First-principles data

compound & symmetry & case & method & remark & calculated VBM–CBM gap [eV] & experimental value \\
\hline
RbZn(SO4)Cl & No. 14 & - & HSE06 hybrid DFT & - & 6.6 & - \\
ZrGeTe3 & No. 62 & - & r2SCAN+rVV10 & - & 0.2 & - \\
SnO & Pca21 & - & HSE06 with spin-orbit coupling & - & 2.2 & SnO (P4/nmm): band gap = 0.7 eV \\
CaMgGe2O6 & C2/c & - & HSE06 hybrid DFT & - & 5.2 & - \\
BaCr2O4 & No. 59 & - & r2SCAN+U & - & 2.6 & - \\
PrAl3(BO3)4 & No. 155 & - & r2SCAN meta-GGA & 4f levels left out & 5.9 & - \\
Gd2GeO5 & P21/c & - & r2SCAN meta-GGA & - & 4.5 & - \\
Rh3Cu2Sb & No. 189 & - & r2SCAN meta-GGA & - & 0.0 & - \\
CsAlS2 & No. 15 & - & HSE06 hybrid DFT & - & 4.7 & - \\
Sc4SbTe3 & No. 139 & - & vdW-DF3-opt2 & - & 0.0 & - \\
Cd5OS4 & I-4 & - & HSE06 hybrid DFT & - & 1.7 & - \\
Li3AgS2 & No. 72 & - & evGW0 & - & 3.8 & - \\
SrIn2Bi2 & No. 194 & - & r2SCAN+rVV10 & - & 0.0 & - \\
Ba4VN4 & No. 2 & - & HSE06 hybrid DFT & - & 0.4 & - \\
CdS & P63mc & - & an optimally tuned hybrid with spin-orbit coupling & - & 2.7 & CdS (zincblende, F-43m): band gap = 2.53 eV (300 K, direct) \\
BaBPO5 & No. 154 & - & HSE06 hybrid DFT & - & 7.6 & - \\
Ca2ZrO4 & Pbca & - & HSE06 hybrid DFT & - & 5.5 & - \\
Sc3GaO6 & R-3 & - & DD-RSH-CAM with spin-orbit coupling & - & 7.8 & - \\
orthorhombic perovskite BaPuO3 & - & - & r2SCAN meta-GGA & - & 0.8 & - \\
Na3AgO2 & No. 72 & - & r2SCAN meta-GGA & - & 1.5 & - \\
In2AlN3 & No. 186 & - & an optimally tuned hybrid with spin-orbit coupling & - & 1.6 & - \\
CoTi2S4 & No. 12 & - & r2SCAN meta-GGA & - & 0.0 & - \\
As2SO6 & No. 18 & - & HSE06 with spin-orbit coupling & - & 5.8 & - \\
Hg3SbBr2Cl & Pm & start: r²SCAN & GW (G0W0@r2SCAN) & - & 1.3 & - \\
KYSiS4 & No. 4 & - & HSE06 hybrid DFT & - & 3.9 & - \\
ordered Mg0.75Cd0.25Te & No. 215 & - & HSE06 hybrid DFT & - & 2.8 & Mg0.75Cd0.25Te (alloy, F-43m): band gap = 2.8 eV (film) \\
Cu5Ge & R32 & - & optB86b-vdW & - & 0.0 & - \\
Pb8Ti8O23 & No. 6 & - & r2SCAN meta-GGA & - & 0.2 & - \\
Cu2HgSnSeS3 & Cm & - & HSE06+D3 & - & 0.8 & - \\
BaSi6ON8 & Imm2 & - & r2SCAN meta-GGA & - & 4.8 & - \\
Pt4Si & No. 129 & - & r2SCAN+rVV10 & - & 0.0 & - \\
Dy3GaS6 & No. 36 & - & HSE06 hybrid DFT & 4f levels left out & 3.0 & band gap = 2.8 eV (powder, optical absorption edge) \\